First-principles data

crystal & space group & system & functional & remark & result & experimental value \\
\hline
pyrite-type SiN$_2$ & - & - & DFT (r2SCAN) & - & lattice constant a 4.441 Å & a = 4.437 Å \\
Cu3Nb2O8 & P-1 & Au substituting for Cu (site 1 of 2), 1 in 6 & DFT (r2SCAN) & not the ground state & lattice constant a 5.280 Å; lattice constant b 5.475 Å; lattice constant c 6.061 Å; mean distance from the doped site to its 4 nearest neighbours 1.986 Å; change in volume per atom 3.329 % & - \\
TiIr$_2$Ga intermetallic & P4/mmm & substitutional vanadium on the Ti site, 1 of 8 replaced & DFT (r2SCAN) & - & lattice constant a 4.089 Å; lattice constant c 3.429 Å; mean distance from the doped site to its 12 nearest neighbours 2.745 Å; change in volume per atom -0.236 % & - \\
NiAs-type scandium monotelluride & - & substitutional vanadium on the Sc site, 1 of 24 replaced & DFT (r2SCAN) & - & lattice constant a 4.159 Å; lattice constant c 6.843 Å; mean distance from the doped site to its 6 nearest neighbours 2.894 Å; change in volume per atom -0.323 % & - \\
Be$_2$Hf intermetallic & P6/mmm & - & DFT (r2SCAN) & - & lattice constant a 3.775 Å; lattice constant c 3.168 Å; density 8.345 g/cm³; mean distance to the nearest neighbour 2.351 Å; shortest distance between two atoms 2.180 Å & a = 3.788, c = 3.168 Å (AlB2 type), density 8.322 g/cm³ (X-ray density) \\
CaRuBN & P4/nmm & P substituting for N, 1 in 8 & DFT (r2SCAN) & - & lattice constant a 3.655 Å; lattice constant c 8.062 Å; mean distance from the doped site to its nearest neighbour 1.975 Å; change in volume per atom 4.213 % & - \\
ordered Si$_{1.5}$Ge$_{0.5}$C & C222 & - & DFT-PBEsol & - & lattice constant a 4.723 Å; lattice constant b 14.16 Å; lattice constant c 4.780 Å & - \\
Fe$_5$Si (iron silicide) & P-3m1 & - & DFT-PBEsol & - & lattice constant a 3.925 Å; lattice constant c 4.813 Å; density 7.945 g/cm³; mean distance to the nearest neighbour 2.402 Å; shortest distance between two atoms 2.401 Å & - \\
Ti$_4$MoAl$_3$ intermetallic & P4/mmm & substitutional Hg on the Al site (Hg$_{Al}$) (site 2 of 3), 1 of 12 replaced & DFT (r2SCAN) & - & lattice constant a 4.355 Å; lattice constant c 6.779 Å; mean distance from the doped site to its 12 nearest neighbours 2.878 Å; change in volume per atom 0.810 % & - \\
Ti2Fe3Ge2 & R3m & Os substituting for Fe (site 2 of 3), 1 in 12 & DFT (r2SCAN) & doubtful & lattice constant a 4.104 Å; lattice constant c 19.68 Å; mean distance from the doped site to its 11 nearest neighbours 2.654 Å; change in volume per atom 2.003 % & - \\
ordered Hg$_{0.5}$Zn$_{0.5}$S & Pna2$_1$ & - & hybrid DFT (HSE06) & - & lattice constant a 6.912 Å; lattice constant b 8.020 Å; lattice constant c 6.559 Å; density 6.030 g/cm³; mean distance to the nearest neighbour 2.402 Å; shortest distance between two atoms 2.348 Å & - \\
TaNb2Ru5 & Pbam & - & DFT (r2SCAN) & - & lattice constant a 5.413 Å; lattice constant b 10.49 Å; lattice constant c 4.297 Å; density 11.88 g/cm³; mean distance to the nearest neighbour 2.601 Å; shortest distance between two atoms 2.570 Å & - \\